When Au10CrMo in C2/m is calculated with HSE06, the net moment is 0.67 μB per atom.
When VMnIrNi in Pmmm (-2% uniaxial strain along [100]) is calculated with r²SCAN (remark: doubtful), the net moment is 0.61 μB per atom.
When CrMoS8Sn2 in P3m1 is calculated with r2SCAN+rVV10 (remark: not the ground state), the net moment is 0.17 μB per atom.
When Al2Co4InMn in Pmmm is calculated with r²SCAN (remark: doubtful), the net moment is 0.61 μB per atom.
When Al2RuTi in Fm-3m (using the TiAgAl2 cell parameters) is calculated with r²SCAN, the net moment is 0.16 μB per atom.
We ran LAK on CrNaS4Ti in Cm and found that its net moment is 0.43 μB per atom.
We ran SOGGA11 on Fe3Se4 in Fd-3m (at 5 GPa) (remark: doubtful) and found that its net moment is 0.24 μB per atom. Experimentally, Fe3Se4 (C2/m) at ambient pressure has a saturation moment per atom of 0.1286 μB (powder, experimental value quoted from Lambert-Andron 1969).
We ran r2SCAN+rVV10 on CrTe2 in Pa-3 and found that its net moment is 0.95 μB per atom. Measurements on CrTe2 (P-3m1) find a saturation moment per atom of 0.5667 μB.
When Ni2O6SbSc in R3 is calculated with LDA (remark: not the ground state), the net moment is 0.40 μB per atom.
When FeMnO3 in R-3 is calculated with optPBE-vdW, the net moment is 0.20 μB per atom.
When Co2RuAl2 in C2/m is calculated with LDA, the net moment is 0.47 μB per atom.
We ran PBEsol on BaMn2OSb2 in P4/mmm (using the BaMn2As2O cell parameters) and found that its net moment is 0.00 μB per atom.
When CoNiPt2 in C2/m is calculated with optB88-vdW, the net moment is 0.84 μB per atom.
We ran r2SCAN+SOC on GaNi2Pd in P4/mmm (under biaxial strain of +1.6% in the (110) plane) and found that its net moment is 0.23 μB per atom.
When BaMn2As2O in P4/mmm is calculated with WC, the net moment is 1.11 μB per atom.
We ran r2SCAN+rVV10 on CuFr2I6Mo in Fm-3m (pressure: 1.5 GPa) (remark: not the ground state) and found that its net moment is 0.30 μB per atom.